Simulation summary

r²SCAN predicts that V4Mo5 [I4/mmm] has a mean atomic volume of 14.5 Å³ per atom. SevenNet-l3i5 (machine-learned potential) predicts that CsRb3Pd2H8 [P-4] has a mean atomic volume of 22.7 Å³ per atom. rVV10 gives Cr₃CoTe₄Br₄ [P1] a mean atomic volume of 26.1 Å³ per atom. In experiments on Ca2SiO4 (P21/c), the volume is 12.32 Å³/atom (diffraction). MACE-MPA-0 (machine-learned potential) gives Ca₂SiO₄ [C2/c] a mean atomic volume of 14.1 Å³ per atom. MACE-MPA-0 (machine-learned potential) gives Ni₅Ru₃Si₁₂ [C222] a mean atomic volume of 13.1 Å³ per atom. r2SCAN+rVV10 gives Sc3Ni3LiZn2Al3 [Imm2] a mean atomic volume of 14.4 Å³ per atom. GGA-PBEsol predicts that half-Heusler VCoGe has a mean atomic volume of 13.5 Å³ per atom. PET-OMat-S (machine-learned potential) gives RhPt₂Al₄ [C2/m] a mean atomic volume of 15.4 Å³ per atom. r²SCAN gives ordered Hf₀.₂₅Zr₀.₇₅Se₂ [P1] a mean atomic volume of 23.2 Å³ per atom. r²SCAN predicts that ZrNbW4Cr2N4 [I4mm] has a mean atomic volume of 11.8 Å³ per atom. r2SCAN+D3(BJ) gives Sb₃AsAg₄Se₈ [R3̄m] a mean atomic volume of 22.8 Å³ per atom. r²SCAN predicts that ordered Ta₀.₂Nb₀.₈Mo [P4/mmm] has a mean atomic volume of 16.7 Å³ per atom. MACE-MPA-0 (machine-learned potential) predicts that Mg4ZnCdO6 [C2] has a mean atomic volume of 10.4 Å³ per atom. r2SCAN+D4 gives MgZn₂S₂Te [Imm2] a mean atomic volume of 23.3 Å³ per atom. HSE predicts that CdAl₄SbAs₂PSe [Pm] has a mean atomic volume of 24.5 Å³ per atom. optPBE-vdW gives BaPdSe₂ [Cmcm] a mean atomic volume of 29.2 Å³ per atom.